Simulation summary

formula  symmetry  system  theory  remark  result  measured
monoclinic Pt₃CoB₄  Pm  -  r²SCAN  -  density of states within about 0.2 eV of the Fermi level 0.223 states/eV per atom  -
InGa2P2As  P3m1  -  MACE-MPA-0 (machine-learned potential)  -  volume 23.8 Å³ per atom  -
Li3BaGaTe4  P-43m  -  GGA-PBEsol  -  mean electron effective mass 0.37 electron masses  -
tetragonal In₂GaBAs₄  I4̄  -2% biaxial strain in the (100) plane  PET-OMat-S (machine-learned potential)  -  energy relative to the unstrained cell 6.200 meV/atom; mean in-plane stress, positive in tension -2.179 GPa  -
rock salt cadmium oxide  -  -  DFT-LDA  -  volume 12.6 Å³ per atom  volume 12.94 Å³/atom (diffraction)
Ba4BiSb  I4mm  -3% biaxial strain in the (001) plane, other dimensions held  AM05  doubtful  density of states within about 0.2 eV of the Fermi level 0.596 states/eV per atom  -
α-cobalt  P6₃/mmc  -1.6% biaxial strain in the (0001) plane  WC  doubtful  mean Fermi velocity 3.597 10⁵ m/s  -
VTaAs₂Br₂  -  two-dimensional structure  GGA-PBEsol  -  lattice constant a 3.379 Å; lattice constant b 5.834 Å; mean distance to the nearest neighbour 2.523 Å; height between the outermost atoms 3.375 Å; shortest distance from V to its first shell of neighbours 2.482 Å; longest distance from V to its first shell of neighbours 2.585 Å  -
trigonal HfTa₂CN₂  P3m1  -  PET-OMAD-S (machine-learned potential)  -  shear modulus (Hill average) 138.3 GPa; Young's modulus (Hill average) 355.5 GPa; elastic constant C11 459.4 GPa; elastic constant C12 151.9 GPa; elastic constant C13 218.4 GPa; elastic constant C33 386.1 GPa  -
NbVO5  Cm  +3% biaxial strain in the (001) plane, other dimensions held  LAK  -  mean electron effective mass 3.20 electron masses  -
InBiSTe₂  -  two-dimensional structure  rSCAN  doubtful  ionization potential 5.81 eV  -
cubic Pt₂ZnSn  F4̄3m  at 16 GPa  PET-OMAD-S (machine-learned potential)  -  volume 14.9 Å³ per atom  -